Simulation summary

Compound, Symmetry, System, Functional, Result, expt.
NaO₃Cl, "P2₁/m, #11", -, DFT-PBEsol, G_VRH 6.82 GPa; modulus of elasticity (Hill average) 18.72 GPa; ν_VRH 0.373; polycrystalline P-wave velocity 3.647 km/s; S-wave velocity of the polycrystalline material 1.639 km/s, "NaO3Cl (cubic, P213): shear modulus 13.8 GPa (298 K, Hill average of single-crystal constants, ultrasonic pulse), Poisson's ratio 0.277 (298 K, Hill average of single-crystal constants, resonance), longitudinal speed of sound 4.209 km/s (298 K, Hill average of single-crystal constants, resonance), transverse speed of sound 2.337 km/s (298 K, Hill average of single-crystal constants, resonance)"
moissanite-6H (SiC), -, relaxed from P63mc, SevenNet-l3i5+D3(BJ) (machine-learned potential), G_VRH 125.0 GPa; modulus of elasticity (Hill average) 314.6 GPa; elastic stiffness coefficient c11 399.2 GPa; elastic stiffness coefficient c12 156.4 GPa; elastic stiffness coefficient c13 96.77 GPa; elastic stiffness coefficient c33 457.5 GPa, "shear modulus 183 GPa (α (mainly 6H), ceramic, pressureless sintered with B, residual graphite, density 3.163 g/cm3, ultrasonic wave speeds), Young's modulus 450 GPa (α (6H)), C11 502 GPa (6H, single crystal), C12 111 GPa (6-layer polytype, single crystal, 300 K), C13 52 GPa (6H), C33 565 GPa (6H, single crystal)"
ordered Ba₀.₅Sr₀.₅PbO₃, "P4/mmm, #123", -, MACE-MPA-0 (machine-learned potential), G_VRH 52.38 GPa; modulus of elasticity (Hill average) 134.9 GPa; elastic stiffness coefficient c11 206.6 GPa; elastic stiffness coefficient c12 55.87 GPa; elastic stiffness coefficient c13 54.31 GPa; elastic stiffness coefficient c33 209.1 GPa, -
2H-WSSe, "P6₃mc, #186", -, GFN1-xTB (tight binding), G_VRH 39.60 GPa; modulus of elasticity (Hill average) 97.41 GPa; elastic stiffness coefficient c11 195.0 GPa; elastic stiffness coefficient c12 28.94 GPa; elastic stiffness coefficient c13 12.07 GPa, -
ScLuAl₂O₆, "P-3m1, #164", -, SevenNet-l3i5 (machine-learned potential), G_VRH 92.22 GPa; modulus of elasticity (Hill average) 237.6 GPa; elastic stiffness coefficient c11 284.4 GPa; elastic stiffness coefficient c12 132.9 GPa; elastic stiffness coefficient c13 142.8 GPa; elastic stiffness coefficient c33 274.8 GPa, -
ZrWC₂, "P4/mmm, #123", -, PET-OMat-S (machine-learned potential), G_VRH 169.9 GPa; modulus of elasticity (Hill average) 422.1 GPa; elastic stiffness coefficient c11 466.1 GPa; elastic stiffness coefficient c12 222.0 GPa; elastic stiffness coefficient c13 111.9 GPa; elastic stiffness coefficient c33 638.1 GPa, -
Zr₂VC, "P6₃/mmc, #194", -, PET-OMat-S (machine-learned potential), G_VRH 45.09 GPa; modulus of elasticity (Hill average) 120.0 GPa; elastic stiffness coefficient c11 204.1 GPa; elastic stiffness coefficient c12 97.27 GPa; elastic stiffness coefficient c13 78.33 GPa; elastic stiffness coefficient c33 163.2 GPa, -
Mg₄Ta₂S₉, "P-3c1, #165", -, MACE-MPA-0 (machine-learned potential), G_VRH 15.99 GPa; modulus of elasticity (Hill average) 44.36 GPa; elastic stiffness coefficient c11 98.24 GPa; elastic stiffness coefficient c12 55.03 GPa; elastic stiffness coefficient c13 41.69 GPa; elastic stiffness coefficient c33 118.5 GPa, -
NbP, I41md, -, DFT (LDA), G_VRH 114.3 GPa; modulus of elasticity (Hill average) 290.3 GPa; elastic stiffness coefficient c11 356.1 GPa; elastic stiffness coefficient c12 174.5 GPa; elastic stiffness coefficient c13 141.5 GPa; elastic stiffness coefficient c33 283.3 GPa, "C11 350 GPa (tetragonal non-centrosymmetric, single crystal, 77 K, ultrasound pulse-echo), C33 270 GPa (tetragonal non-centrosymmetric, single crystal, 77 K, ultrasound pulse-echo)"
Ge₄C, "C2/m, #12", -, GFN1-xTB (tight binding), G_VRH 38.94 GPa; modulus of elasticity (Hill average) 101.7 GPa, -
B1 BaSe, -, -, DFT-PBE, G_VRH 21.28 GPa; modulus of elasticity (Hill average) 53.34 GPa; elastic stiffness coefficient c11 80.25 GPa; elastic stiffness coefficient c12 14.00 GPa; elastic stiffness coefficient c44 15.70 GPa, -
WCrO6, P4/mmm, -, PET-OMat-S (machine-learned potential), G_VRH 98.57 GPa; modulus of elasticity (Hill average) 239.9 GPa; elastic stiffness coefficient c11 441.4 GPa; elastic stiffness coefficient c12 15.34 GPa; elastic stiffness coefficient c13 0.76 GPa; elastic stiffness coefficient c33 361.7 GPa, -
ScPtSn2, P4/mmm, -, MACE-MPA-0 (machine-learned potential), G_VRH 20.58 GPa; modulus of elasticity (Hill average) 57.35 GPa; elastic stiffness coefficient c11 101.1 GPa; elastic stiffness coefficient c12 89.51 GPa; elastic stiffness coefficient c13 75.22 GPa; elastic stiffness coefficient c33 126.3 GPa, -
Na2Au4CdS4, Ibam, -, PET-MAD-S 1.6 (machine-learned potential), G_VRH 6.78 GPa; modulus of elasticity (Hill average) 19.05 GPa; ν_VRH 0.405; polycrystalline P-wave velocity 2.427 km/s; S-wave velocity of the polycrystalline material 0.972 km/s; elastic Debye temperature θD 115.9 K, -
Cu2SnS3, Cm, Cm order, PET-OMAD-S (machine-learned potential), G_VRH 16.75 GPa; modulus of elasticity (Hill average) 46.58 GPa; highest Γ-point phonon frequency of the simulation cell 322.3 cm⁻¹; total-energy difference E − E(ordered Cc) 57.40 meV per atom; ν_VRH 0.391; polycrystalline P-wave velocity 4.389 km/s, "Cu2SnS3 (high-temperature cubic, F-43m): longitudinal speed of sound 4.95 km/s (polycrystal, ultrasonic)"
B2NP, R3m, -, PET-OMAD-S (machine-learned potential), G_VRH 174.1 GPa; modulus of elasticity (Hill average) 413.2 GPa; elastic stiffness coefficient c11 404.4 GPa; elastic stiffness coefficient c12 91.97 GPa; elastic stiffness coefficient c13 103.1 GPa; elastic stiffness coefficient c33 611.1 GPa, -
ordered AlP₀.₅As₀.₅, "P3m1, #156", -, DFT-PBEsol, G_VRH 40.91 GPa; modulus of elasticity (Hill average) 104.7 GPa; elastic stiffness coefficient c11 139.8 GPa; elastic stiffness coefficient c12 55.54 GPa; elastic stiffness coefficient c13 40.72 GPa, -
Mn₅Sn₃, "P6₃/mcm, #193", -, PET-OMat-S (machine-learned potential), G_VRH 29.81 GPa; modulus of elasticity (Hill average) 76.90 GPa; elastic stiffness coefficient c11 107.9 GPa; elastic stiffness coefficient c12 48.09 GPa; elastic stiffness coefficient c13 27.69 GPa; elastic stiffness coefficient c33 126.3 GPa, -
Ge₂ZrSnO₆, "R3m, #160", -, MACE-MPA-0+D3(BJ) (machine-learned potential), G_VRH 39.67 GPa; modulus of elasticity (Hill average) 106.0 GPa; elastic stiffness coefficient c11 211.7 GPa; elastic stiffness coefficient c12 114.0 GPa; elastic stiffness coefficient c13 65.26 GPa; elastic stiffness coefficient c33 121.3 GPa, -
ordered Ga₀.₅Al₀.₅Sb, "P-4m2, #115", -, PET-OMat-S (machine-learned potential), G_VRH 29.55 GPa; modulus of elasticity (Hill average) 73.59 GPa; elastic stiffness coefficient c11 92.33 GPa; elastic stiffness coefficient c12 17.96 GPa; elastic stiffness coefficient c13 34.25 GPa; elastic stiffness coefficient c33 75.39 GPa, -
WZ AlAs, -, -, GFN1-xTB (tight binding), G_VRH 27.41 GPa; modulus of elasticity (Hill average) 72.38 GPa; elastic stiffness coefficient c11 105.9 GPa; elastic stiffness coefficient c12 54.07 GPa; elastic stiffness coefficient c13 37.44 GPa; elastic stiffness coefficient c33 134.2 GPa, "AlAs (F-43m): shear modulus 42.4 GPa, Young's modulus 116 GPa"
NaCl-type MgTe, -, -, DFT-PBE, G_VRH 30.72 GPa; modulus of elasticity (Hill average) 75.43 GPa; elastic stiffness coefficient c11 88.89 GPa; elastic stiffness coefficient c12 24.87 GPa; elastic stiffness coefficient c44 29.88 GPa, -
InYAlN₃, "P2₁, #4", -, PET-OMat-S+D3(BJ) (machine-learned potential), G_VRH 52.81 GPa; modulus of elasticity (Hill average) 140.9 GPa; ν_VRH 0.334; polycrystalline P-wave velocity 6.324 km/s; S-wave velocity of the polycrystalline material 3.155 km/s; elastic Debye temperature θD 434.9 K, -
4H-SnS2, P63mc, -, DFT (LDA), G_VRH 27.83 GPa; modulus of elasticity (Hill average) 69.06 GPa; elastic stiffness coefficient c11 138.6 GPa; elastic stiffness coefficient c12 38.24 GPa; elastic stiffness coefficient c13 20.89 GPa, -
bct C, "I4/mmm, #139", -, GFN1-xTB (tight binding), G_VRH 429.7 GPa; modulus of elasticity (Hill average) 999.0 GPa; elastic stiffness coefficient c11 1035 GPa; elastic stiffness coefficient c12 230.7 GPa; elastic stiffness coefficient c13 168.9 GPa; elastic stiffness coefficient c33 1239 GPa, "C (diamond, Fd-3m): shear modulus 530 GPa, Young's modulus 1200 GPa (natural diamond)"
ordered Ga₀.₅Al₀.₅P₀.₅Sb₀.₅, "P3m1, #156", using the GaAlAsSb cell parameters, DFT-PBEsol, G_VRH 31.00 GPa; modulus of elasticity (Hill average) 76.42 GPa; elastic stiffness coefficient c11 87.15 GPa; elastic stiffness coefficient c12 30.26 GPa; elastic stiffness coefficient c13 18.96 GPa; elastic stiffness coefficient c33 119.8 GPa, -
In₂AlAs₃, "Cm, #8", ordered Cm structure, MACE-MPA-0 (machine-learned potential), G_VRH 23.99 GPa; modulus of elasticity (Hill average) 63.32 GPa; highest Γ-point phonon frequency of the simulation cell 327.8 cm⁻¹; total-energy difference E − E(ordered Imm2) 7.676 meV per atom, -
Fe₃Co₁₀Pd, "P3m1, #156", -, SevenNet-l3i5 (machine-learned potential), G_VRH 101.1 GPa; modulus of elasticity (Hill average) 247.4 GPa; elastic stiffness coefficient c11 248.4 GPa; elastic stiffness coefficient c12 52.39 GPa; elastic stiffness coefficient c13 88.46 GPa; elastic stiffness coefficient c33 460.1 GPa, -
Y₃Sc₂InAs₆, "P3m1, #156", -, PET-OMAD-S (machine-learned potential), G_VRH 40.82 GPa; modulus of elasticity (Hill average) 104.4 GPa; elastic stiffness coefficient c11 136.5 GPa; elastic stiffness coefficient c12 46.37 GPa; elastic stiffness coefficient c13 55.08 GPa; elastic stiffness coefficient c33 121.3 GPa, -
Li₂LaIn, "Fm-3m, #225", -, MACE-MPA-0 (machine-learned potential), G_VRH 36.70 GPa; modulus of elasticity (Hill average) 89.03 GPa; elastic stiffness coefficient c11 101.1 GPa; elastic stiffness coefficient c12 26.95 GPa; elastic stiffness coefficient c44 36.45 GPa; ν_VRH 0.213, -
HfGeO4, P-421m, -, MACE-MPA-0 (machine-learned potential), G_VRH 99.79 GPa; modulus of elasticity (Hill average) 254.1 GPa; elastic stiffness coefficient c11 239.8 GPa; elastic stiffness coefficient c12 153.2 GPa; elastic stiffness coefficient c13 129.7 GPa; elastic stiffness coefficient c33 408.2 GPa, -
MgGeO3, C2/m, -, MACE-MPA-0 (machine-learned potential), G_VRH 67.97 GPa; modulus of elasticity (Hill average) 171.6 GPa; ν_VRH 0.262; polycrystalline P-wave velocity 7.046 km/s; S-wave velocity of the polycrystalline material 4.001 km/s; elastic Debye temperature θD 589.5 K, "MgGeO3 (ilmenite structure, R-3): longitudinal speed of sound 7.97 km/s (polycrystal), transverse speed of sound 4.21 km/s (polycrystal)"